hexagonal scandium nitride in P6_3/mmc, initially NiAs-type by PBE → average volume per atom 12 Å³/atom; vs measured: ScN (Fm-3m): volume 10.94 Å³/atom (diffraction)
β-Si3N4 in P63/m, -1% uniaxial strain along [0001] by PBEsol → average transverse strain 0.187 %
monoclinic Ba2SiN2Cl2 in C2/m, keeping the Sr2SiN2Cl2 lattice by PBE (remark: without LO-TO splitting) → maximum zone-center phonon frequency (no LO-TO splitting) 1265 cm-1
HfRu in Pm-3m, on the lattice of HfCo by CHGNet 0.3.0 (machine-learned potential) → Voigt–Reuss–Hill shear modulus 41.67 GPa, Hill Young's modulus EH 119.4 GPa, elastic stiffness c11 337.7 GPa, elastic stiffness c12 275.7 GPa, elastic stiffness c44 50.76 GPa, Poisson's ratio (Voigt–Reuss–Hill average) 0.433
WReS2Se2, 2D sheet by PBE (remark: doubtful) → electron affinity (EA) 3.9 eV
trigonal K3NaCr2O8, +1% strain applied along the [0001] axis by SevenNet-0 (machine-learned potential) → average volume per atom 17 Å³/atom; vs measured: unstrained K3NaCr2O8 (P-3m1): volume 15.96 Å³/atom (diffraction)
orthorhombic Al3PAs2 in Imm2 by HSE06 (remark: doubtful: the step to a band edge, which was taken from another method's bands, may not hold here) → calculated band gap 2.1 eV
orthorhombic HgTe5 in Pmna by optB88-vdW (remark: doubtful: it includes the strain energy of another functional's geometry) → formation enthalpy 0.2 eV atom⁻¹
Ba3ReH7 in P63/mmc, on the lattice of Sr3ReH7 by PBE0@PBE → calculated Eg^dir 2.188 eV
rhombohedral TaSi4C5 in R3m by PBEsol (remark: doubtful: it includes the strain energy of another functional's geometry) → formation enthalpy -0.1 eV atom⁻¹
rhombohedral InAlP2 in R3m, +2.4% strain applied along the [11-20] axis by r²SCAN → average transverse strain -0.632 %
trigonal CdZnSSe in P3m1, (0001) biaxial strain, ε = -2.25% by GW (G0W0@PBE) → calculated Eg^dir 1.548 eV; vs measured: Cd0.5Zn0.5S0.5Se0.5 (wurtzite, P63mc): band gap 2.43 eV (film, 300 K, optical transmission)